Computed values

| Crystal | Symmetry | System | Functional | Remark | Result | lab value |
|---|---|---|---|---|---|---|
| Ag5CuSn2 | P21/m | +1.2% uniaxial strain along [001] | PBEsol | - | longest distance from Ag to its first shell of neighbours 3.109 Å; mean transverse strain -0.421 % | - |
| hcp Re | P63/mmc | - | PBE | - | density of states within about 0.2 eV of the Fermi level 0.807 states/eV per atom | - |
| YInGa2O6 (yttrium indium gallium oxide) | No. 146 | - | MACE-MPA-0 (machine-learned potential) | - | elastic constant C44 59.26 GPa; Poisson's ratio (Hill average) 0.332; longitudinal speed of sound in a polycrystal 6.302 km/s; transverse speed of sound in a polycrystal 3.159 km/s; elastic Debye temperature 461.1 K | - |
| VMoS2Se2 | No. 156 | biaxially strained by +1.5% in the (0001) plane | PBE+D3(BJ) | - | lattice constant a 3.263 Å; lattice constant c 12.05 Å; density 5.516 g/cm³; mean distance to the nearest neighbour 2.427 Å; shortest distance from V to its first shell of neighbours 2.352 Å; longest distance from V to its first shell of neighbours 2.498 Å | - |
| MoW3Se6Te2 | - | free-standing 2D crystal | PBEsol | doubtful | ionization energy 4.8 eV | - |
| BaSrTa2O6 (barium strontium tantalum oxide) | No. 123 | +1.6% strain applied along the [100] axis | PBE | - | calculated band gap 0.0 eV | - |
| BaSrRu2O6 (barium strontium ruthenium oxide) | No. 225 | biaxially strained by -1% in the (111) plane | PBEsol | - | lattice constant a 7.870 Å; density 7.130 g/cm³; mean distance to the nearest neighbour 2.127 Å; shortest distance from O to its first shell of neighbours 1.967 Å; longest distance from O to its first shell of neighbours 1.968 Å; strain normal to the (111) plane 0.889 % | - |
| GaB2Sb3 | No. 156 | - | revPBE+D3(BJ) | - | density of states within about 0.2 eV of the Fermi level 0.105 states/eV per atom | - |
| NbZrO4 (niobium zirconium oxide) | No. 115 | biaxially strained by -0.5% in the (110) plane | LAK | - | calculated band gap 0.0 eV | - |
| Li2CrCoP2 (lithium chromium cobalt phosphide) | No. 115 | - | PET-OMat-S (machine-learned potential) | - | elastic constant C44 32.83 GPa | - |
| In2GaAl3P6 (indium gallium aluminum phosphide) | No. 156 | using the In2GaAl3As6 cell parameters | PET-OMat-S (machine-learned potential) | - | bulk modulus 39 GPa | - |
| ordered Si0.5Ge0.5 | No. 194 | - | PET-OMAD-S (machine-learned potential) | - | elastic Debye temperature 309.0 K | - |
| SnO2 | P3121 | - | PBEsol | - | energy of formation -1.4 eV/atom | SnO2 (cassiterite, P42/mnm): formation enthalpy -577.63 kJ/mol (298 K) |
| manganite (HMnO2) | - | strained +2.25% in shear between [100] and [010] | mBJ | - | net moment 0.0 μB/atom | - |
| wurtzite gallium(III) nitride | - | biaxially strained by +3% in the (0001) plane | PBE | - | lattice constant a 3.315 Å; lattice constant c 5.176 Å; density 5.643 g/cm³; mean distance to the nearest neighbour 1.982 Å; shortest distance from N to its first shell of neighbours 1.982 Å; longest distance from N to its first shell of neighbours 2.008 Å | unstrained GaN (wurtzite, P63mc): a = 3.19, c = 5.189 Å (298 K), density 6.1 g/cm³ (300 K) |
| Ca2ZrFeO6 | Fm-3m | - | PBE | doubtful | density of states within about 0.2 eV of the Fermi level 0.343 states/eV per atom; spin polarisation near the Fermi level -100 %; largest spin moment on one atom 1.589 μB | - |
| InGa4AlAs6 (indium gallium aluminum arsenide) | No. 156 | - | MACE-MPA-0 (machine-learned potential) | - | lowest optical phonon at the zone centre (negative if imaginary) 31.52 cm⁻¹ | - |
| WTiO4 (tungsten titanium oxide) | No. 65 | +1% strain applied along the [001] axis | PBEsol | - | volume 11 Å³/atom | - |
| beta-NaFeO2-type LISe | - | (010) in-plane biaxial strain of -3%, no out-of-plane cell relaxation | WC | - | hole mass (harmonic mean over directions) 0.462 m_e; energy relative to the unstrained cell 11.76 meV/atom; mean in-plane stress, positive in tension -2.529 GPa | - |
| HfZrO4 | P-4m2 | +1.5% biaxial strain in the (001) plane, other dimensions held | PBE | without LO-TO splitting | top optical phonon 618 cm-1 | - |
| delafossite copper(I) aluminate | No. 166 | - | PBEsol | - | static permittivity 10 | static permittivity 5.5 (single crystal, along c, polarized infrared reflectance) |
| MgGe2O5 | No. 2 | - | HSE06@PBE | - | calculated band gap 4.6 eV | - |
| Nb-Rh compound Nb3Rh | No. 223 | biaxially strained by +0.8% in the (001) plane | PBEsol | - | density 9.418 g/cm³; mean distance to the nearest neighbour 2.633 Å; shortest distance from Nb to its first shell of neighbours 2.541 Å; longest distance from Nb to its first shell of neighbours 3.145 Å; strain normal to the (001) plane -0.451 % | - |
| Pd2TiNiGe2 (palladium titanium nickel germanide) | No. 187 | - | PET-OMat-S (machine-learned potential) | - | lowest optical phonon at the zone centre (negative if imaginary) -42.46 cm⁻¹ | - |
| InBAsP | No. 31 | biaxially strained by -2.4% in the (001) plane | HSE06@PBE | - | calculated smallest direct gap 0.931 eV | - |
| Al2InGaO6 (aluminum indium gallium oxide) | No. 187 | - | PET-OMat-S (machine-learned potential) | - | volume 11 Å³/atom | - |
| Co-Cu compound CoCu | No. 187 | - | PBE | - | net moment 0.8 μB/atom | - |
| Mg2CdZn3Se6 (magnesium cadmium zinc selenide) | No. 156 | biaxially strained by +0.5% in the (11-20) plane | PBEsol | - | strain normal to the (11-20) plane -0.476 % | - |
| FeBC | P63mc | on the lattice of OsBC | PBE | - | net moment 0.9 μB/atom | - |
| Zr3Si3N8 | No. 6 | - | PET-OMat-S (machine-learned potential) | - | lowest optical phonon at the zone centre (negative if imaginary) 71.60 cm⁻¹ | - |
| beta-tridymite SiO2 | P63/mmc | at 4 GPa | PBE0@PBE | - | calculated smallest direct gap 8.032 eV | SiO2 (P42/mnm) at ambient pressure: optical gap 8.75 eV (single crystal, 290 K, optical absorption threshold) |
| Zr2NCl | No. 187 | - | PET-OMat-S (machine-learned potential) | - | shear modulus (Hill average) 80.29 GPa; Young's modulus (Hill average) 195.2 GPa; elastic constant C11 255.7 GPa; elastic constant C12 90.55 GPa; elastic constant C13 29.78 GPa; elastic constant C33 229.1 GPa | - |